HfWO4 (P2_1) | SevenNet-0 (machine-learned potential) | atomic volume: 12 Å3/atom
CdZnCl2Br2 (Cm), ultrathin sheet, 2 layers thick | r2SCAN+D3(BJ) | VBM depth below vacuum: 7.5 eV
PbGe3 (P-4m2), neutral Va(Pb), periodic cell with 32 atoms | LDA | electronic DOS in a window of about ±0.4 eV centered on the Fermi energy: 0.243 states/eV per atom
NaO (P-62m), neutral Va(Na) (site 2 of 2), periodic cell with 36 atoms | PBE | average outward displacement of the defect's nearest neighbors: 0.164 Å | max. displacement of host atoms: 0.203 Å
Sn2PbSi5 (Pm) | SevenNet-l3i5 (machine-learned potential) | Hill shear modulus: 25.44 GPa | Hill Young's modulus E_H: 65.83 GPa | maximum zone-centre vibrational frequency of the computational cell: 410.1 cm^-1 | enthalpy of mixing ΔH_mix from the R3m end members SnSi3 and SnPb3: 104.3 meV per atom
LaOs2Si2 (I4/mmm), (100) face, film 8.4 angstroms in thickness | PBEsol | workfunction: 4.3 eV
Ag, (0001) thin film, roughly 7 angstroms thick | PBE | electronic DOS in a window of about ±0.2 eV centered on the Fermi energy: 0.288 states/eV per atom
kalsilite (KAlSiO4) (P63) | PBEsol | unit-cell parameter a: 5.158 Å | c: 8.807 Å [expt.: a = 5.16, c = 8.703 Å (kalsilite, 298 K, X-ray diffraction)]
A15 Ti3Ir (Pm-3n), neutral Ir vacancy, 32-atom cell | r2SCAN | electronic DOS in a window of about ±0.4 eV centered on the Fermi energy: 1.236 states/eV per atom
GaAlAs2 (P3m1), (11-20) face, film 6.1 angstroms in thickness | HSE06@PBE | computed lowest direct band-gap energy E_dir: 1.633 eV
GaAlPSb (R3m), (11-20) surface, 8.2 Å film | PBE (remark: doubtful: it includes the strain energy of another functional's geometry) | surface energy γ: 0.5 J/m^2
Cd3CoSe4 (Amm2) | PET-OMat-S (machine-learned potential) | atomic volume: 28 Å3/atom
Zn3SSeTe (P3m1), Bi(S) (site 2 of 2), site fraction 1/6 | r2SCAN | total spin moment per cell: 1 Bohr magnetons | largest on-site spin moment: 0.175 Bohr magnetons
stishovite (SiO2) (P4_2/mnm), N(O), site fraction 1/16 | PBE0@PBE | computed largest gap near E_F: 4.373 eV | computed energy separation between the highest filled and lowest empty states: 3.448 eV | total spin moment per cell: 1 Bohr magnetons | largest on-site spin moment: 0.285 Bohr magnetons [expt.: undoped SiO2 (P42/mnm): optical gap = 8.75 eV (single crystal, 290 K, optical absorption threshold)]
Hf3TaW2N6 (P-6) | r2SCAN (remark: doubtful: it includes the strain energy of another functional's geometry) | enthalpy of mixing ΔH_mix from the P3 end members HfWN2 and HfTaN2: -17.26 meV per atom
GaAl2PAs2 (Pm), neutral P(i), periodic cell with 24 atoms | PBE (remark: doubtful: the moment doesn't fit the electron count, so bands are partly filled on this k-mesh) | total spin moment per cell: 0.773 Bohr magnetons | largest on-site spin moment: 0.120 Bohr magnetons
MoSiC2 (P6_3mc), (11-20) face, film 7.7 angstroms in thickness | LDA | surface energy γ: 2.3 J/m^2
LiMgN, (101) thin film, ≈12 Å thick, Li → K substitution at the outermost Li sites | PBE (remark: doubtful: the gap is so narrow that the bands may be crossed or inverted) | computed lowest direct band-gap energy E_dir: 0.046 eV
Zn4Te3S (P-43m), Cu(Zn), doped with 6.25% copper | PBE | unit-cell parameter a: 5.981 Å | average nearest-neighbor distance at the 4-coordinate dopant site: 2.533 Å | relative change in volume per atom: -1.033 %
AlIn3Ga4As8 (P3m1) | PBE | atomic volume: 26 Å3/atom
BaH2 (Pnma), (010) surface, 4.1 Å film | r2SCAN | VBM depth below vacuum: 4.5 eV
Cd8Te6SeS (F-43m) | PET-OMAD-S (machine-learned potential) | formation energy: -0.4 eV per atom
Sb4SeS3I4 (Pm) | PBE+D3(BJ) | atomic volume: 29 Å3/atom
Sc2InN3, (001) thin film, approximately 10 Å thick, {110} in cubic notation | PBEsol | VBM depth below vacuum: 3.8 eV